r²SCAN+rVV10, harmonic predicts that CdIn2S4 (P-3m1) has a lowest optical phonon at Γ (negative if imaginary) by r2SCAN of 17 cm⁻¹, a highest phonon at Γ without the LO shift by r2SCAN of 387 cm⁻¹, a lowest phonon among the waves that double the cell (negative if imaginary) by r2SCAN of -36 cm⁻¹, a most imaginary phonon (negative, or 0 if there is none) by r2SCAN of -36 cm⁻¹ and a top of the phonon spectrum by r2SCAN of 387 cm⁻¹. Measurements on CdIn2S4 (spinel, Fd-3m) find a highest zone-centre phonon of 374 cm⁻¹ (76 K, A1g, Raman).

r²SCAN, harmonic predicts that BaAgIn₄ (#63) (element: In) has a lowest optical phonon at Γ (negative if imaginary) by r2SCAN of 34 cm⁻¹, a highest phonon at Γ without the LO shift by r2SCAN of 156 cm⁻¹, a lowest phonon among the waves that double the cell (negative if imaginary) by r2SCAN of 7 cm⁻¹, a most imaginary phonon (negative, or 0 if there is none) by r2SCAN of 0 cm⁻¹, a top of the phonon spectrum by r2SCAN of 158 cm⁻¹ and a mean phonon frequency by r2SCAN of 83 cm⁻¹.

r²SCAN, harmonic gives Mg₆N₃I₂Br (#164) a lowest optical phonon at Γ (negative if imaginary) by r2SCAN of 33 cm⁻¹, a highest phonon at Γ without the LO shift by r2SCAN of 528 cm⁻¹, a lowest phonon among the waves that double the cell (negative if imaginary) by r2SCAN of -59 cm⁻¹, a most imaginary phonon (negative, or 0 if there is none) by r2SCAN of -59 cm⁻¹ and a top of the phonon spectrum by r2SCAN of 528 cm⁻¹.

r²SCAN, harmonic gives Sc₃ZnO (#221) a lowest optical phonon at Γ (negative if imaginary) by r2SCAN of 144 cm⁻¹, a highest phonon at Γ without the LO shift by r2SCAN of 506 cm⁻¹, a lowest phonon among the waves that double the cell (negative if imaginary) by r2SCAN of 32 cm⁻¹, a most imaginary phonon (negative, or 0 if there is none) by r2SCAN of 0 cm⁻¹, a top of the phonon spectrum by r2SCAN of 506 cm⁻¹ and a mean phonon frequency by r2SCAN of 242 cm⁻¹.

r²SCAN, harmonic gives MgHf₃N₄ (#166) (element: Mg) a lowest optical phonon at Γ (negative if imaginary) by r2SCAN of 80 cm⁻¹, a highest phonon at Γ without the LO shift by r2SCAN of 643 cm⁻¹, a lowest phonon among the waves that double the cell (negative if imaginary) by r2SCAN of 44 cm⁻¹, a most imaginary phonon (negative, or 0 if there is none) by r2SCAN of 0 cm⁻¹, a top of the phonon spectrum by r2SCAN of 643 cm⁻¹ and a mean phonon frequency by r2SCAN of 336 cm⁻¹.

r²SCAN, harmonic gives Sr₅Ir₆O₁₈ (#204) a lowest optical phonon at Γ (negative if imaginary) by r2SCAN of -82 cm⁻¹, a highest phonon at Γ without the LO shift by r2SCAN of 692 cm⁻¹, a lowest phonon among the waves that double the cell (negative if imaginary) by r2SCAN of -79 cm⁻¹, a most imaginary phonon (negative, or 0 if there is none) by r2SCAN of -82 cm⁻¹ and a top of the phonon spectrum by r2SCAN of 692 cm⁻¹.

harmonic phonons (r²SCAN, with PBEsol's Born charges) gives cuspidine-type Gd₄Ga₂O₉ a lowest optical phonon at Γ (negative if imaginary) by r2SCAN of 59 cm⁻¹, a highest phonon at Γ without the LO shift by r2SCAN of 794 cm⁻¹, a lowest phonon among the waves that double the cell (negative if imaginary) by r2SCAN of 41 cm⁻¹, a most imaginary phonon (negative, or 0 if there is none) by r2SCAN of 0 cm⁻¹, a top of the phonon spectrum by r2SCAN of 799 cm⁻¹ and a mean phonon frequency by r2SCAN of 318 cm⁻¹.

r²SCAN, harmonic gives Ti4AgIn (Cmmm) a lowest optical phonon at Γ (negative if imaginary) by r2SCAN of 103 cm⁻¹, a highest phonon at Γ without the LO shift by r2SCAN of 306 cm⁻¹, a lowest phonon among the waves that double the cell (negative if imaginary) by r2SCAN of 66 cm⁻¹, a most imaginary phonon (negative, or 0 if there is none) by r2SCAN of 0 cm⁻¹, a top of the phonon spectrum by r2SCAN of 306 cm⁻¹ and a mean phonon frequency by r2SCAN of 181 cm⁻¹.

r²SCAN, harmonic gives MnFeB₂ (#38) a lowest optical phonon at Γ (negative if imaginary) by r2SCAN of 234 cm⁻¹, a highest phonon at Γ without the LO shift by r2SCAN of 792 cm⁻¹, a lowest phonon among the waves that double the cell (negative if imaginary) by r2SCAN of 191 cm⁻¹, a most imaginary phonon (negative, or 0 if there is none) by r2SCAN of 0 cm⁻¹, a top of the phonon spectrum by r2SCAN of 803 cm⁻¹ and a mean phonon frequency by r2SCAN of 424 cm⁻¹.

r²SCAN, harmonic predicts that Sc₂TcGe₂ (#127) (element: Tc, at: Z) has a lowest optical phonon at Γ (negative if imaginary) by r2SCAN of 64 cm⁻¹, a highest phonon at Γ without the LO shift by r2SCAN of 323 cm⁻¹, a lowest phonon among the waves that double the cell (negative if imaginary) by r2SCAN of 39 cm⁻¹, a most imaginary phonon (negative, or 0 if there is none) by r2SCAN of 0 cm⁻¹, a top of the phonon spectrum by r2SCAN of 323 cm⁻¹ and a mean phonon frequency by r2SCAN of 192 cm⁻¹.

r²SCAN, harmonic gives FeCo4Ga (P3m1) a lowest optical phonon at Γ (negative if imaginary) by r2SCAN of 166 cm⁻¹, a highest phonon at Γ without the LO shift by r2SCAN of 283 cm⁻¹, a lowest phonon among the waves that double the cell (negative if imaginary) by r2SCAN of 94 cm⁻¹, a most imaginary phonon (negative, or 0 if there is none) by r2SCAN of 0 cm⁻¹, a top of the phonon spectrum by r2SCAN of 301 cm⁻¹ and a mean phonon frequency by r2SCAN of 206 cm⁻¹.

r²SCAN, harmonic gives defect chalcopyrite CdGa₂S₄ (element: Cd) a lowest optical phonon at Γ (negative if imaginary) by r2SCAN of 83 cm⁻¹, a highest phonon at Γ without the LO shift by r2SCAN of 363 cm⁻¹, a lowest phonon among the waves that double the cell (negative if imaginary) by r2SCAN of 44 cm⁻¹, a most imaginary phonon (negative, or 0 if there is none) by r2SCAN of 0 cm⁻¹, a top of the phonon spectrum by r2SCAN of 389 cm⁻¹ and a mean phonon frequency by r2SCAN of 216 cm⁻¹. When it is measured, the highest zone-centre phonon is 363 cm⁻¹ (single crystal, room-temperature Raman).

r²SCAN, harmonic gives AgHg₂GaS₄ (#121) a lowest optical phonon at Γ (negative if imaginary) by r2SCAN of 24 cm⁻¹, a highest phonon at Γ without the LO shift by r2SCAN of 332 cm⁻¹, a lowest phonon among the waves that double the cell (negative if imaginary) by r2SCAN of 15 cm⁻¹, a most imaginary phonon (negative, or 0 if there is none) by r2SCAN of 0 cm⁻¹, a top of the phonon spectrum by r2SCAN of 350 cm⁻¹ and a mean phonon frequency by r2SCAN of 169 cm⁻¹.

r²SCAN, harmonic gives L12 TaRh₃ a lowest optical phonon at Γ (negative if imaginary) by r2SCAN of 125 cm⁻¹, a highest phonon at Γ without the LO shift by r2SCAN of 229 cm⁻¹, a lowest phonon among the waves that double the cell (negative if imaginary) by r2SCAN of 83 cm⁻¹, a most imaginary phonon (negative, or 0 if there is none) by r2SCAN of 0 cm⁻¹, a top of the phonon spectrum by r2SCAN of 268 cm⁻¹ and a mean phonon frequency by r2SCAN of 166 cm⁻¹.

r²SCAN, harmonic predicts that Zn₄Ta₂O₉ (#165) (element: Zn) has a lowest optical phonon at Γ (negative if imaginary) by r2SCAN of 56 cm⁻¹, a highest phonon at Γ without the LO shift by r2SCAN of 815 cm⁻¹, a lowest phonon among the waves that double the cell (negative if imaginary) by r2SCAN of 28 cm⁻¹, a most imaginary phonon (negative, or 0 if there is none) by r2SCAN of 0 cm⁻¹, a top of the phonon spectrum by r2SCAN of 815 cm⁻¹ and a mean phonon frequency by r2SCAN of 334 cm⁻¹.

r²SCAN, harmonic predicts that NaNb3O8 (Ibam) has a lowest optical phonon at Γ (negative if imaginary) by r2SCAN of 85 cm⁻¹, a highest phonon at Γ without the LO shift by r2SCAN of 863 cm⁻¹, a lowest phonon among the waves that double the cell (negative if imaginary) by r2SCAN of 64 cm⁻¹, a most imaginary phonon (negative, or 0 if there is none) by r2SCAN of 0 cm⁻¹, a top of the phonon spectrum by r2SCAN of 878 cm⁻¹ and a mean phonon frequency by r2SCAN of 375 cm⁻¹.

r²SCAN, harmonic gives Rh₄ZnSi₂ (#123) a lowest optical phonon at Γ (negative if imaginary) by r2SCAN of 121 cm⁻¹, a highest phonon at Γ without the LO shift by r2SCAN of 382 cm⁻¹, a lowest phonon among the waves that double the cell (negative if imaginary) by r2SCAN of 65 cm⁻¹, a most imaginary phonon (negative, or 0 if there is none) by r2SCAN of 0 cm⁻¹, a top of the phonon spectrum by r2SCAN of 382 cm⁻¹ and a mean phonon frequency by r2SCAN of 218 cm⁻¹.

r²SCAN, harmonic gives Y₆IrS₅ (#12) a lowest optical phonon at Γ (negative if imaginary) by r2SCAN of 101 cm⁻¹, a highest phonon at Γ without the LO shift by r2SCAN of 280 cm⁻¹, a lowest phonon among the waves that double the cell (negative if imaginary) by r2SCAN of 59 cm⁻¹, a most imaginary phonon (negative, or 0 if there is none) by r2SCAN of 0 cm⁻¹, a top of the phonon spectrum by r2SCAN of 281 cm⁻¹ and a mean phonon frequency by r2SCAN of 178 cm⁻¹.

r²SCAN, harmonic gives L21 Pd₂MnAl a lowest optical phonon at Γ (negative if imaginary) by r2SCAN of 127 cm⁻¹, a highest phonon at Γ without the LO shift by r2SCAN of 253 cm⁻¹, a lowest phonon among the waves that double the cell (negative if imaginary) by r2SCAN of 76 cm⁻¹, a most imaginary phonon (negative, or 0 if there is none) by r2SCAN of -9 cm⁻¹ and a top of the phonon spectrum by r2SCAN of 284 cm⁻¹.

harmonic phonons (r²SCAN, with PBEsol+U's Born charges) gives manganocolumbite (MnNb₂O₆) a lowest optical phonon at Γ (negative if imaginary) by r2SCAN of 68 cm⁻¹, a highest phonon at Γ without the LO shift by r2SCAN of 838 cm⁻¹, a lowest phonon among the waves that double the cell (negative if imaginary) by r2SCAN of 39 cm⁻¹, a most imaginary phonon (negative, or 0 if there is none) by r2SCAN of 0 cm⁻¹, a top of the phonon spectrum by r2SCAN of 843 cm⁻¹ and a mean phonon frequency by r2SCAN of 366 cm⁻¹.

r²SCAN+rVV10, harmonic gives K₂Mo₃O₁₀ (#15) a lowest optical phonon at Γ (negative if imaginary) by r2SCAN of 32 cm⁻¹, a highest phonon at Γ without the LO shift by r2SCAN of 990 cm⁻¹, a lowest phonon among the waves that double the cell (negative if imaginary) by r2SCAN of -29 cm⁻¹, a most imaginary phonon (negative, or 0 if there is none) by r2SCAN of -29 cm⁻¹ and a top of the phonon spectrum by r2SCAN of 995 cm⁻¹.

r²SCAN, harmonic predicts that Ni₃InSn₂ (#191) has a lowest optical phonon at Γ (negative if imaginary) by r2SCAN of 86 cm⁻¹, a highest phonon at Γ without the LO shift by r2SCAN of 249 cm⁻¹, a lowest phonon among the waves that double the cell (negative if imaginary) by r2SCAN of 57 cm⁻¹, a most imaginary phonon (negative, or 0 if there is none) by r2SCAN of 0 cm⁻¹, a top of the phonon spectrum by r2SCAN of 274 cm⁻¹ and a mean phonon frequency by r2SCAN of 154 cm⁻¹.

r²SCAN, harmonic gives Ag2CdGeS4 (Pmn21) a lowest optical phonon at Γ (negative if imaginary) by r2SCAN of 29 cm⁻¹, a highest phonon at Γ without the LO shift by r2SCAN of 385 cm⁻¹, a lowest phonon among the waves that double the cell (negative if imaginary) by r2SCAN of 26 cm⁻¹, a most imaginary phonon (negative, or 0 if there is none) by r2SCAN of 0 cm⁻¹, a top of the phonon spectrum by r2SCAN of 403 cm⁻¹ and a mean phonon frequency by r2SCAN of 180 cm⁻¹.

r²SCAN, harmonic gives BaCu₂SnS₄ (#152) a lowest optical phonon at Γ (negative if imaginary) by r2SCAN of 44 cm⁻¹, a highest phonon at Γ without the LO shift by r2SCAN of 358 cm⁻¹, a lowest phonon among the waves that double the cell (negative if imaginary) by r2SCAN of 24 cm⁻¹, a most imaginary phonon (negative, or 0 if there is none) by r2SCAN of 0 cm⁻¹, a top of the phonon spectrum by r2SCAN of 365 cm⁻¹ and a mean phonon frequency by r2SCAN of 174 cm⁻¹.

r²SCAN, harmonic gives Ba₃Lu₂O₆ (#139) a lowest optical phonon at Γ (negative if imaginary) by r2SCAN of 54 cm⁻¹, a highest phonon at Γ without the LO shift by r2SCAN of 579 cm⁻¹, a lowest phonon among the waves that double the cell (negative if imaginary) by r2SCAN of -32 cm⁻¹, a most imaginary phonon (negative, or 0 if there is none) by r2SCAN of -32 cm⁻¹ and a top of the phonon spectrum by r2SCAN of 670 cm⁻¹.

r²SCAN, harmonic predicts that NaPbF₃ (#62) has a lowest optical phonon at Γ (negative if imaginary) by r2SCAN of -31 cm⁻¹, a highest phonon at Γ without the LO shift by r2SCAN of 359 cm⁻¹, a lowest phonon among the waves that double the cell (negative if imaginary) by r2SCAN of -15 cm⁻¹, a most imaginary phonon (negative, or 0 if there is none) by r2SCAN of -31 cm⁻¹ and a top of the phonon spectrum by r2SCAN of 413 cm⁻¹.

r²SCAN, harmonic gives antiperovskite La₃AlN (#221) (at: R) a lowest optical phonon at Γ (negative if imaginary) by r2SCAN of 76 cm⁻¹, a highest phonon at Γ without the LO shift by r2SCAN of 300 cm⁻¹, a lowest phonon among the waves that double the cell (negative if imaginary) by r2SCAN of 29 cm⁻¹, a most imaginary phonon (negative, or 0 if there is none) by r2SCAN of 0 cm⁻¹, a top of the phonon spectrum by r2SCAN of 373 cm⁻¹ and a mean phonon frequency by r2SCAN of 149 cm⁻¹.

r²SCAN, harmonic predicts that TlV2Cl8 (P-1) (element: Tl) has a lowest optical phonon at Γ (negative if imaginary) by r2SCAN of -5 cm⁻¹, a highest phonon at Γ without the LO shift by r2SCAN of 378 cm⁻¹, a lowest phonon among the waves that double the cell (negative if imaginary) by r2SCAN of -17 cm⁻¹, a most imaginary phonon (negative, or 0 if there is none) by r2SCAN of -17 cm⁻¹ and a top of the phonon spectrum by r2SCAN of 404 cm⁻¹.

r²SCAN, harmonic gives TiNb₂C₂ (#166) a lowest optical phonon at Γ (negative if imaginary) by r2SCAN of 123 cm⁻¹, a highest phonon at Γ without the LO shift by r2SCAN of 654 cm⁻¹, a lowest phonon among the waves that double the cell (negative if imaginary) by r2SCAN of 73 cm⁻¹, a most imaginary phonon (negative, or 0 if there is none) by r2SCAN of 0 cm⁻¹, a top of the phonon spectrum by r2SCAN of 679 cm⁻¹ and a mean phonon frequency by r2SCAN of 382 cm⁻¹.

r²SCAN+rVV10, harmonic predicts that Nb₃Ge₂ (#127) has a lowest optical phonon at Γ (negative if imaginary) by r2SCAN of 83 cm⁻¹, a highest phonon at Γ without the LO shift by r2SCAN of 294 cm⁻¹, a lowest phonon among the waves that double the cell (negative if imaginary) by r2SCAN of 69 cm⁻¹, a most imaginary phonon (negative, or 0 if there is none) by r2SCAN of 0 cm⁻¹, a top of the phonon spectrum by r2SCAN of 301 cm⁻¹ and a mean phonon frequency by r2SCAN of 189 cm⁻¹.

r²SCAN, harmonic predicts that Ag2P3 (C2/m) has a lowest optical phonon at Γ (negative if imaginary) by r2SCAN of 38 cm⁻¹, a highest phonon at Γ without the LO shift by r2SCAN of 468 cm⁻¹, a lowest phonon among the waves that double the cell (negative if imaginary) by r2SCAN of -4 cm⁻¹ and a top of the phonon spectrum by r2SCAN of 474 cm⁻¹.

r²SCAN, harmonic gives Y3GaO6 (Cmc21) a lowest optical phonon at Γ (negative if imaginary) by r2SCAN of 93 cm⁻¹, a highest phonon at Γ without the LO shift by r2SCAN of 676 cm⁻¹, a lowest phonon among the waves that double the cell (negative if imaginary) by r2SCAN of 72 cm⁻¹, a most imaginary phonon (negative, or 0 if there is none) by r2SCAN of 0 cm⁻¹, a top of the phonon spectrum by r2SCAN of 693 cm⁻¹ and a mean phonon frequency by r2SCAN of 338 cm⁻¹.